[HSE06+D3] Ge3C6O6N2H14 [P21212]: V/N = 9.3 Å3/atom; vs measured: volume = 9.65 Å³/atom (295 K, diffraction)